Cd7Se3Te4 [R3m], on the lattice of Cd7S3Te4; r2SCAN; average nearest-neighbor distance ⟨d_NN⟩: 2.689 Å; average Se-site bond length (4 nearest neighbors): 2.655 Å
V2MnCaK2O8 [P-3m1]; N12 (remark: doubtful); hole conductivity effective mass (directional harmonic mean): 8.480 m0
Mo2Zr3HfSi4 [Amm2], -2% biaxial strain in the (001) plane; r2SCAN (remark: doubtful: the average over energy may be far from the value at the Fermi level itself, and can even change the other way); near-Fermi-level density of states (DOS, window half-width ≈ 0.2 eV): 0.313 states/eV per atom
TaLaBa2O6 [R-3]; rSCAN (remark: doubtful); electron band mass: 0.86 m0
Ag3Cd [Pm-3m]; r2SCAN; formation energy from the elements: -0.05 eV atom⁻¹
Sc5P4S [I4/mmm], at 6 GPa; r²SCAN+rVV10; volume: 17.5 A^3/atom
LaLiSe2 [R-3m]; HSE06; electron band mass: 0.44 m0
CaPb3Ge2O8 [C2], +1% uniaxial strain along [010]; PBEsol; electron band mass: 1.27 m0
Mg2RhAl [P63/mmc]; PET-OMat-S (machine-learned potential); formation energy from the elements: -0.49 eV atom⁻¹
Ti3Ta4 [P6/mmm]; HSE06; near-Fermi-level density of states (DOS, window half-width ≈ 0.2 eV): 0.962 states/eV per atom
La3NbO7 [Pnma], -1.2% biaxial strain in the (100) plane; PBEsol; volume: 14.6 A^3/atom; vs measured: unstrained La3NbO7 (Pnma): volume = 14.94 Å³/atom (diffraction)
AgCo4MnSe8 [F-43m]; HSE06; total magnetic moment per atom: 0.29 μB/atom